With r²SCAN+rVV10, we obtain for CsSi [I-4] a volume of 40 Å^3/atom. In the lab, CsSi (P-43n) shows a volume of 38.53 Å³/atom (293 K, diffraction).

Calculations on Rb₂CeCl₆ [Fm3̄m, cubic] with PBE yield a volume of 34 Å^3/atom.